DFT results

When PtNi₃Ge₂Si₂ (space group Pm) is calculated with DFT (PBEsol), the density of electronic states g(E) within roughly 0.2 eV on either side of the Fermi level is 0.309 states/eV per atom.
When ZrTa₇Si₈ (space group Amm2) is calculated with AM05, the theoretical band gap is 0.00 eV.
We ran PET-OMAD-S (machine-learned potential) on Cd₆ZnS₇ (space group Cm) (+1.12% shear deformation between [100] and [010]) and found that its ΔE vs. the undeformed cell is 0.244 meV per atom and its shearing stress is 0.292 GPa.
When Pd (space group Fm-3m) is calculated with vdW-DF2, the elastic constant C44 is 45.06 GPa, the Poisson's ratio (Hill) is 0.397, the longitudinal wave velocity of the polycrystalline aggregate is 3.775 km/s, the vt (polycrystal) is 1.559 km/s and the Debye characteristic temperature from elastic data is 203.9 K. In experiments on it, the C44 is 70.77 GPa (single crystal, 220 K), the Poisson's ratio is 0.39 (296 K, annealed), the longitudinal speed of sound is 4540 m/s, or 4.54 km/s (fcc, 293 K), the transverse speed of sound is 2.005 km/s (cubic, 0 K) and the Debye temperature is 275 K (fcc, 298 K, calorimetric).
When 2H-gallium monophosphide is calculated with WC, the harmonic average of the effective mass of holes over crystal directions is 0.255 mₑ. When GaP (F-43m) is measured, the hole mass is 0.5 m_e (298 K).
We ran DFT (PBE) on 4H-metallic silver (space group P6₃/mmc) (+3% shear deformation between [0001] and [112̄0]) and found that its mean carrier speed at the Fermi energy is 13.21 10⁵ m/s, its ΔE vs. the undeformed cell is 0.900 meV per atom and its shearing stress is 0.546 GPa.
We ran DFT (PBEsol) on PbSnSe2 (space group R-3m) (at 2 GPa) and found that its atomic volume is 26.4 Å³ per atom.
We ran DFT (PBE) on HfSi₅C₆ (space group P3m1) (remark: doubtful) and found that its harmonic average of the effective mass of holes over crystal directions is 0.845 mₑ.
We ran hybrid DFT (HSE06) on ε-FeSi (space group P213) (remark: doubtful: the step to a band edge, which was taken from another method's bands, may not hold here) and found that its theoretical direct band gap is 1.421 eV. In the lab, FeSi (P213) shows a smallest direct gap of 0.07 eV (cubic FeSi (B20), single crystal, 7 K, spectroscopic ellipsometry).
When aluminium nitride is calculated with HSE06@PBE, the theoretical band gap is 5.72 eV. In the lab, it shows a band gap of 6.2 eV (wurtzite, 298 K).
We ran DFT (PBEsol) on In2Fe2CSe (space group P4mm) (+1.6% biaxial strain in the (001) plane, other dimensions held) and found that its mean distance to the closest neighbouring atom is 2.342 Å, its shortest In–X distance (X in the first shell) is 2.815 Å and its longest In–X distance (X = first-shell neighbor) is 3.726 Å.
When K₂AuInBr₆ (space group Fm3̄m) is calculated with PET-OMAD-S (machine-learned potential) (remark: without LO-TO splitting), the highest optical phonon frequency at Γ is 173 cm-1.
We ran SevenNet-l3i5 (machine-learned potential) on RhCu (space group P6̄m2) and found that its bulk modulus B0 is 198 GPa.
We ran DFT (LDA) on tungsten triselenide (space group P6/mmm) and found that its density of electronic states g(E) within roughly 0.4 eV on either side of the Fermi level is 0.760 states/eV per atom, its isotropic shear modulus μ (Hill approximation) is 32.55 GPa, its VRH-averaged elastic modulus E is 83.35 GPa, its elastic constant C11 is 128.9 GPa, its elastic constant C12 is 32.55 GPa and its elastic constant C13 is 20.19 GPa.
We ran PW91 on Al₇CCl₁₂ (space group R3̄) (at a pressure of 8 GPa) and found that its theoretical band gap is 0.00 eV.
We ran DFT (r2SCAN) on NbSi₅C₆ (space group P3m1) and found that its E_form is -0.20 eV/atom.
When MnFePtNi (space group P4mm) ((110) in-plane biaxial strain of -1.6%) is calculated with DFT (PBEsol), the total magnetic moment per atom is 1.83 μ_B/atom.
When K3AgCr2O8 (space group P-3m1) is calculated with PET-OMat-S+D3(BJ) (machine-learned potential), the bulk modulus B0 is 36 GPa.
When CuGaSSe (space group Cc) ((100) in-plane biaxial strain of -1.2%) is calculated with PET-MAD-S 1.6 (machine-learned potential), the ΔE vs. the undeformed cell is 2.614 meV per atom and the mean in-plane stress (negative in compression) is -1.726 GPa.
We ran DFT (PBE) on Cr₂Si (space group P3̄m1) ((112̄0) in-plane biaxial strain of -2.4%) (remark: doubtful) and found that its out-of-plane strain normal to (112̄0) is 1.973 %.
We ran DFT (PBE) on VTiSi₂ (space group Pmmm) and found that its density of electronic states g(E) within roughly 0.2 eV on either side of the Fermi level is 0.698 states/eV per atom, its mean carrier speed at the Fermi energy is 3.629 10⁵ m/s, its isotropic shear modulus μ (Hill approximation) is 55.99 GPa, its VRH-averaged elastic modulus E is 148.9 GPa, its Poisson's ratio (Hill) is 0.330 and its longitudinal wave velocity of the polycrystalline aggregate is 6.880 km/s.
When zincblende scandium(III) nitride is calculated with GW (G₀W₀@LDA), the theoretical band gap is 3.56 eV. As measured, ScN (rock salt, Fm-3m) has a band gap of 1.2 eV (ARPES).
We ran DFT (PBEsol) on Li₁₆TaNbP₈O (space group R3) ((0001) in-plane biaxial strain of +1.5%) and found that its out-of-plane strain normal to (0001) is -0.931 %.
We ran PW91 on Ti3VC2N2 (space group Cm) (-1.2% biaxial strain in the (001) plane) and found that its density of electronic states g(E) within roughly 0.2 eV on either side of the Fermi level is 0.433 states/eV per atom, its ΔE vs. the undeformed cell is 5.363 meV per atom and its mean in-plane stress (negative in compression) is -7.597 GPa.